| Crystal | Symmetry | expt. | Functional | Remark | Net moment [μB per atom] |
|---|---|---|---|---|---|
| Cu3VSe4 | P-43m | - | DFT-HSE06 | - | 0.00 |
| CaSc7Hf16N16 | Fmmm | - | DFT-r2SCAN | - | 0.00 |
| Li2GeN2 | P21/c | - | DFT-r2SCAN | - | 0.00 |
| Hf4N3 | C2/m | - | DFT-r2SCAN | - | 0.00 |
| CrBe8Sn4Si3P16 | I-4 | - | DFT-r2SCAN | the magnetic order is undecided | 0.06 |
| Tl2HfBr6 | R-3 | - | r2SCAN+rVV10 | - | 0.00 |
| Sr3CaSi2O8 | C2/c | - | DFT-r2SCAN | - | 0.00 |
| AuRhTe4 | C2/m | - | r2SCAN+rVV10 | - | 0.00 |
| Sc3OsO | Cmcm | - | DFT-r2SCAN | - | 0.00 |
| HfPtZn | Pnma | - | DFT-PBEsol | - | 0.00 |
| Hf2FeSi2 | C2/m | - | DFT-r2SCAN | - | 0.00 |
| Fe3Co4Ga | P4/mmm | - | DFT-r2SCAN | - | 1.87 |
| ZnZrB4C16N16 | P-3m1 | - | r2SCAN+rVV10 | the magnetic order is undecided | 0.05 |
| MgCd2O3 | Cmc21 | - | DFT-HSE06 | - | 0.00 |
| CaGeI4 | C2/m | - | r2SCAN+rVV10 | - | 0.00 |
| Co3AgN | Pm-3m | - | DFT-r2SCAN | - | 1.01 |
| Re3Ni7 | C2/m | - | revTPSS | - | 0.00 |
| YSc3O6 | Ia-3 | - | r2SCAN+rVV10 | - | 0.00 |
| Ca2(O2)F2 | Cmce | - | DFT-r2SCAN | - | 0.00 |
| 4H-BaRuO3 | P63/mmc | BaRuO3 (3C cubic perovskite, Pm-3m): saturation moment per atom = 0.16 μB | DFT-r2SCAN | - | 0.00 |
| Ba3TaAs3O | Pnma | - | r2SCAN+rVV10 | - | 0.00 |
| Sc3MoO6 | R-3 | - | r2SCAN+U | - | 0.00 |
| Lu15Cu16WO48 | Cm | - | r2SCAN+U | the magnetic order is undecided | 0.04 |
| SrCu2O3 | Cmmm | - | r2SCAN+U | - | 0.00 |